LAK run on Ni3Co2Si10 (space group I4/mmm), at 6 GPa finished: volume = 12.5 Å³/atom
DFT (PBE) run on SnSi7Ge8 (space group Cm), +1.2% biaxial strain in the (100) plane finished: volume = 23.3 Å³/atom
DFT (LDA) run on B2 PdCu (space group Pm-3m) finished: volume = 12.6 Å³/atom; vs experiment: volume 13.34 Å³/atom (diffraction)
PET-OMat-S (machine-learned potential) run on w-InN, +3% uniaxial strain along [0001] finished: volume = 16.3 Å³/atom; vs experiment: unstrained InN (P63mc): volume 15.39 Å³/atom (diffraction)
DFT (PBEsol) run on Ga3PAs2 (space group Cc) finished: volume = 21.8 Å³/atom
SevenNet-l3i5 (machine-learned potential) run on NbWCN (space group Pmn21) finished: volume = 10.8 Å³/atom
rev-vdW-DF2 run on half-Heusler PdScSb finished: volume = 21.2 Å³/atom
r²SCAN+rVV10 run on α-Sn (space group Fd-3m), at 1.5 GPa finished: volume = 33.8 Å³/atom; vs experiment: Sn (Fd-3m) at ambient pressure: volume 34.19 Å³/atom (diffraction)